Calculated properties

Formula & Symmetry & System & Method & Bulk modulus [GPa] & experiment \\
\hline
half-Heusler MgPdSb & - & - & GGA-PBEsol & 91 & - \\
rock salt MgS & - & - & GGA-PBEsol & 79 & bulk modulus = 78.9 GPa \\
tetragonal Nb1 Ta1 W2 & P4/mmm & - & GGA-PBEsol & 257 & - \\
B2 CaPd & - & - & PET-OMat-S (machine-learned potential) & 53 & - \\
rhombohedral Nb3 Ta2 & R-3m & - & GGA-PBEsol & 193 & - \\
rock-salt TiN & Fm-3m & - & GGA-PBEsol & 300 & bulk modulus = 277 GPa \\
trigonal C1 Nb1 V1 & P3m1 & - & r²SCAN & 231 & - \\
antifluorite K$_{2}$S & - & - & LDA & 24 & - \\
Te1 Zn1 & - & - & LDA & 57 & bulk modulus = 51 GPa \\
tetragonal Be2 S1 Te1 & P-4m2 & - & GGA-PBEsol & 74 & - \\
rhombohedral C2 Hf1 Ti1 W1 & R3m & - & MACE-MPA-0 (machine-learned potential) & 230 & - \\
hexagonal Ba1 Li5 & P6/mmm & - & MACE-MPA-0 (machine-learned potential) & 12 & - \\
vacancy-ordered double perovskite Rb2WCl6 & Fm-3m & - & GGA-PBEsol & 15 & - \\
D022 TiAl$_{3}$ & - & under an applied pressure of 3 GPa & GGA-PBEsol & 124 & TiAl3 (I4/mmm) at ambient pressure: bulk modulus = 97 GPa (ultrasonic pulse echo) \\
cubic F1 K1 & Fm-3m & - & GGA-PBEsol & 34 & bulk modulus = 34.2 GPa (4.2 K) \\
B1 NaI & - & - & GGA-PBE & 15 & bulk modulus = 15.1 GPa (piston volume) \\